First-principles data

Experiment gives unstrained YSi2 (P6/mmm) a volume of 17.71 Å³/atom (diffraction). YSi2 [P6/mmm] (+2% biaxial strain in the (0001) plane) was studied in rSCAN, where its volume equals 19.5 Å3/atom.

When unstrained AlSb (F-43m) is measured, the volume is 28.86 Å³/atom (diffraction). Within GGA-PBEsol, AlSb (+3% isotropic strain within the (001) plane) is found to have a volume of 30.0 Å3/atom.

Experimentally, GaN (P63mc) has a volume of 11.52 Å³/atom (diffraction). GaN [No. 194] was studied in rev-vdW-DF2, where its volume equals 15.8 Å3/atom.

AgZn2GaO4 [No. 10] (under 4 GPa) was studied in GGA-PBEsol, where its volume equals 11.0 Å3/atom.

Sr2HfTiO6 [Amm2] was studied in MACE-MPA-0 (machine-learned potential), where its volume equals 13.4 Å3/atom.

In experiments on unstrained InP3O9 (Cc), the volume is 13.12 Å³/atom (diffraction). InP3O9 [No. 9] (-1% isotropic strain within the (001) plane) was studied in r²SCAN, where its volume equals 13.1 Å3/atom.

Within MACE-MPA-0 (machine-learned potential), NdCoAuSi3 [No. 187] (remark: not the ground state) is found to have a volume of 16.7 Å3/atom.

Sn2GeGa5 [No. 156] was studied in r²SCAN (remark: doubtful: two programs disagree under PBEsol), where its volume equals 24.0 Å3/atom.

Within PBE+U, MgV3Mn4O12 [No. 148] is found to have a volume of 10.6 Å3/atom.

In the lab, MgO (Fm-3m) shows a volume of 9.35 Å³/atom (300 K, diffraction). MgO [No. 216] was studied in SevenNet-l3i5 (machine-learned potential), where its volume equals 12.3 Å3/atom.

NiAlF5 [No. 12] (-0.8% isotropic strain within the (001) plane) was studied in CHGNet 0.3.0 (machine-learned potential), where its volume equals 11.5 Å3/atom.

Within MACE-MPA-0 (machine-learned potential), MnFeNi6 [No. 123] is found to have a volume of 11.3 Å3/atom.